{"formula": "CsCoAlF6", "sg": "Imma", "xc": "PBE+U", "volume per atom [Å3/atom]": 15.2}
{"formula": "L12 LaPb3", "sg": "Pm-3m", "xc": "DFT-PBE", "Drude ħω_p (rms average over x, y and z) [eV]": 6.348, "directionally averaged resistivity–mean free path product [10⁻¹⁶ Ω m²]": 10.62}
{"formula": "MoSSe", "case": "2D form", "xc": "DFT (LDA)", "lattice constant a [Å]": 3.185, "nearest-neighbor distance averaged over all atoms [Å]": 2.425, "out-of-plane distance between the outermost atoms [Å]": 3.216, "shortest Se nearest-neighbour distance [Å]": 2.501, "longest Se bond length in the first coordination shell [Å]": 2.501}
{"formula": "InGd3P3", "sg": "Pnma", "xc": "PBE+U", "net magnetization [μB/atom]": 3.12}
{"formula": "zinc-blende ZnSe", "sg": "F-43m", "xc": "GW (G0W0 from PBE)", "calculated band gap [eV]": 2.12, "measured": "band gap 2.58 eV (sphalerite, at Γ)"}
{"formula": "NbZr2HfN4", "sg": "R3m", "case": "-0.75% uniaxial strain parallel to [0001]", "xc": "MACE-MPA-0 (machine-learned potential)", "strain energy per atom [meV atom⁻¹]": 0.512, "stress along the uniaxial loading direction (positive for tension) [GPa]": -1.854}
{"formula": "zinc-blende aluminum phosphide", "case": "(001)-plane biaxial strain: -1.6%", "xc": "DFT-r2SCAN", "lowest zone-center optical phonon frequency (negative if imaginary) [cm⁻¹]": 447.0}
{"formula": "open-framework silicon (Si24)", "case": "at p = 4 GPa", "xc": "DFT (LDA)", "calculated direct gap Eg,dir [eV]": 0.439, "measured": "Si (Cmcm) at ambient pressure: smallest direct gap 1.39 eV (powder, optical absorption edge)"}
{"formula": "In5P4Sb", "sg": "I-4", "xc": "MACE-MPA-0 (machine-learned potential)", "volume per atom [Å3/atom]": 28.2}
{"formula": "orthorhombic dinickel germanide", "xc": "DFT-PBEsol", "average DOS within approximately ±0.4 eV of the Fermi level [states/eV per atom]": 0.496}
{"formula": "AlGaN2", "sg": "P3m1", "xc": "DFT-PBEsol", "lattice constant a [Å]": 3.147, "lattice parameter c [Å]": 5.098, "ρ [g cm⁻³]": 4.738, "nearest-neighbor distance averaged over all atoms [Å]": 1.909}
{"formula": "tungsten trioxide", "sg": "P-42_1m", "case": "(001)-plane biaxial strain: +1.2%", "xc": "DFT-r2SCAN", "strain energy per atom [meV atom⁻¹]": 2.001, "avg. in-plane stress (+ = tension) [GPa]": 1.747}
{"formula": "L12 NiFe3", "case": "+0.5% uniaxial strain parallel to [001]", "xc": "DFT-PBEsol", "net magnetization [μB/atom]": 1.51}
{"formula": "HfTiSn2O8", "sg": "P3m1", "case": "+0.5% uniaxial strain along [0001]", "xc": "DFT-PBE", "volume per atom [Å3/atom]": 28.6}
{"formula": "NaLaHf2O6", "sg": "Cmmm", "xc": "DFT-PBE", "lattice constant a [Å]": 8.081, "unit-cell parameter b [Å]": 8.170, "lattice parameter c [Å]": 4.144, "ρ [g cm⁻³]": 7.464, "nearest-neighbor distance averaged over all atoms [Å]": 2.183}
{"formula": "Sc6InN7", "sg": "C2/m", "case": "+6.75% shear strain between [010] and [100]", "xc": "MACE-MPA-0 (machine-learned potential)", "strain energy per atom [meV atom⁻¹]": 26.07, "τ [GPa]": 10.62}
{"formula": "diamond (carbon)", "xc": "HSE06@PBE", "calculated direct gap Eg,dir [eV]": 6.904, "measured": "smallest direct gap 7.35 eV (diamond)"}
{"formula": "tetrataenite (FeNi)", "case": "(001)-plane biaxial strain: +0.5%", "xc": "CHGNet 0.3.0 (machine-learned potential)", "strain energy per atom [meV atom⁻¹]": 0.093, "avg. in-plane stress (+ = tension) [GPa]": 0.201}
{"formula": "tetragonal Cu2BaS2", "case": "+2% uniaxial strain parallel to [100]", "xc": "PET-MAD-S 1.6 (machine-learned potential)", "lowest zone-center optical phonon frequency (negative if imaginary) [cm⁻¹]": 67.47}
{"formula": "stannite Cu2ZnGeSe4", "sg": "I-42m", "xc": "PBE+D3", "volume per atom [Å3/atom]": 22.1, "measured": "volume 21.73 Å³/atom (diffraction)"}
{"formula": "GaInY2O6", "sg": "P-6m2", "case": "at p = 6 GPa", "xc": "mBJ", "remark": "doubtful", "hole effective mass (harmonic mean over directions) [mₑ]": 2.563}
{"formula": "W2GeSi3", "sg": "I4_1md", "case": "+2% uniaxial strain parallel to [001]", "xc": "DFT (LDA)", "average DOS within approximately ±0.4 eV of the Fermi level [states/eV per atom]": 0.183, "strain energy per atom [meV atom⁻¹]": 7.688, "stress along the uniaxial loading direction (positive for tension) [GPa]": 8.800}
{"formula": "cubic Laves phase LaMg2", "xc": "PET-OMAD-S (machine-learned potential)", "elastic stiffness constant C11 [GPa]": 54.43, "elastic stiffness constant C12 [GPa]": 24.49, "elastic stiffness constant C44 [GPa]": -1.03}
{"formula": "Al4AsSb3", "sg": "I-42m", "case": "(001)-plane biaxial strain: +2.4%", "xc": "PBE0@PBE", "calculated direct gap Eg,dir [eV]": 1.966}